YSO (Cmce); DFT-HSE06; calculated energy gap: 2.16 eV
Al$_2$BAs$_3$ (#44), +1% (100) biaxial strain; HSE03; calculated energy gap: 1.23 eV
CaMgTe$_2$ (#123); DFT (LDA) (remark: doubtful: the gap is so narrow that the bands may be crossed or inverted); calculated energy gap: 0.07 eV
full-Heusler Ru$_2$TiGe; DFT-HSE06; calculated energy gap: 0.67 eV
Au3ZnAl2 (P4/mmm), on the lattice of Ni3ZnAl2; HISS; calculated energy gap: 0.00 eV
barium aluminate (#182), [1$\bar{1}$00] axis strained uniaxially by +1.5%; B3LYP+SOC; calculated energy gap: 5.84 eV; vs experiment: BaAl2O4 (P63): optical gap = 6.5 eV (roughly, at 10 K, by ultraviolet excitation spectroscopy, on a powder)
Cu$_4$RuHf (#216); DFT-HSE06; calculated energy gap: 0.00 eV
Cd4Cu (I4/mmm), on the lattice of Au4Cu; optB88-vdW; calculated energy gap: 0.00 eV
silicon carbide (#136); DD-RSH-CAM; calculated energy gap: 3.22 eV; vs experiment: SiC (3C): band gap = 2.3 eV (indirect; same value listed for 0 K and room temperature)
Cd$_3$MgS$_3$Se (#8); TASK; calculated energy gap: 2.91 eV
WTiHfC$_2$ (#160); HSEsol; calculated energy gap: 0.00 eV
Lu2Si2O7 (C2/m), +3% biaxial strain in the (100) plane, other dimensions held; DD-RSH-CAM+SOC; calculated energy gap: 8.47 eV; vs experiment: unstrained Lu2Si2O7 (C2/m): optical gap = 7.15 eV (10 K, exciton peak in synchrotron VUV luminescence excitation)
GaCu$_4$Zr (#216); SOGGA; calculated energy gap: 0.00 eV
GaPt$_5$ (#65); HSE12s; calculated energy gap: 0.00 eV
MgCd2HgSe4 (I-42m), +2.4% biaxial strain in the (001) plane; DFT-r2SCAN; calculated energy gap: 0.99 eV
Pd$_5$CuTi$_2$ (#139), -3.6% (001) biaxial strain; DFT-HSE06; calculated energy gap: 0.00 eV
Cd4S2SeTe (R3m), +1.5% uniaxial strain along [1-100]; DFT-HSE06; calculated energy gap: 0.73 eV
MgCdO2 (R-3m); LAK; calculated energy gap: 2.07 eV
CrSBr (Pmmn); DFT-HSE06; calculated energy gap: 1.70 eV; vs experiment: optical gap = 1.34 eV (295 K, exciton resonance from polarised reflectance)
ZrBaN$_2$ (#122); M05-2X; calculated energy gap: 5.67 eV; vs experiment: ZrBaN2 (P4/nmm): band gap = 1.97 eV (polycrystal, optical absorption edge)
Al$_3$GaSbAs$_3$ (#160), [1$\bar{1}$00] axis strained uniaxially by -2.4%; DFT-HSE06; calculated energy gap: 0.80 eV
Be5STe4 (R3m), +1% biaxial strain in the (10-10) plane; HSEsol; calculated energy gap: 2.22 eV
PdMoNbTa (#216); DFT-HSE06; calculated energy gap: 0.00 eV
AlZr$_2$N (#166); WC; calculated energy gap: 0.00 eV
Au$_2$CsPSe$_4$ (#23), at 1.5 GPa; PBEsol+D3(BJ); calculated energy gap: 1.26 eV
CdCuAgSiS$_4$ (#82); HISS+SOC; calculated energy gap: 2.64 eV
CdSrH$_2$O$_2$F$_2$ (#6); LC-ωPBE; calculated energy gap: 10.53 eV
RbCsP$_2$F$_8$ (#5), cell parameters taken from CsRbAs$_2$F$_8$; PBE0; calculated energy gap: 6.92 eV
Al$_2$Ga$_2$InP$_5$ (#119), cell parameters taken from InGa$_2$Al$_2$As$_5$; DFT-HSE06; calculated energy gap: 1.85 eV
ordered Hf$_{0.75}$Ti$_{0.25}$O$_2$ (#121); DFT-HSE06; calculated energy gap: 5.24 eV
barium trisulfide (#113); HISS; calculated energy gap: 2.95 eV; vs experiment: BaS3 (P-421m): optical gap = 2.6 eV (give or take 0.1, at room temperature, from a Tauc plot of transmittance, on a polycrystalline film)
Al$_2$Ni$_3$Ca (#191), at 2 GPa; DFT-PBEsol; calculated energy gap: 0.00 eV